Simulation summary

According to Boltzmann equation in r²SCAN, dilithium metasilicate (No. 36) has a relative coherence contribution to the lattice thermal conductivity at room temperature (BTE, r2SCAN) of 3.48 %, a r2SCAN Boltzmann-transport lattice thermal conductivity anisotropy (highest/lowest direction) at room temperature of 1.49, a worst-direction phonon thermal conductivity kph at room temperature (Boltzmann transport, r2SCAN) of 10.89 W m⁻¹ K⁻¹, an average frequency-normalised phonon linewidth at room temperature (Boltzmann transport, r2SCAN) of 1.40 % and an avg. lattice thermal conductivity (LTC) at room temperature with the r2SCAN meta-GGA of 13.26 W m⁻¹ K⁻¹.

According to r²SCAN, La4Ga2O9 (P21/c) has a mean atomic volume of 16 Å3/atom. Measurements on it find a volume of 16.34 Å³/atom (diffraction).

At the r²SCAN with the gap of HSE06, with independent particles level, Sr3VO6 (No. 36) shows a k (film, λ = 365 nm) of 0.02 and a film refractive index at 365 nm of 1.53.

According to r²SCAN, a (20-1)-oriented MnPt2Se6 surface (No. 12) has a surface formation energy of 0.0 J m⁻².

At the r²SCAN level, Fe4Al3Si (I4/mmm) shows a net spin moment of 0.0 μ_B/atom.

At the r²SCAN level, In4GeSe4 (Pa-3) shows a mean atomic volume of 28 Å3/atom.

According to r²SCAN, CeV2O5 (No. 55) has a net spin moment of 0.5 μ_B/atom.

According to r²SCAN, TiNb5C5 (No. 8) (spin-orbit: if heavy) has a ρph(300 K) along the best-conducting direction (r2SCAN, SOC-corrected where applicable) of 25.02 micro-ohm cm, a ρ_max/ρ_min over directions (r2SCAN, SOC-corrected where applicable) of 1.33, a phonon-limited resistivity at 77 K from the Ziman formula (r2SCAN, including any spin-orbit correction) of 2.23 micro-ohm cm, a r2SCAN phonon-limited temperature coefficient of resistivity α at room temperature with any correction for spin-orbit coupling of 0.461 % per K, a τ_Drude (300 K, r2SCAN, SOC-corrected where applicable) of 14.1 fs and a plasma energy ħω_p calculated with r2SCAN, including any SOC shift of 3.46 eV.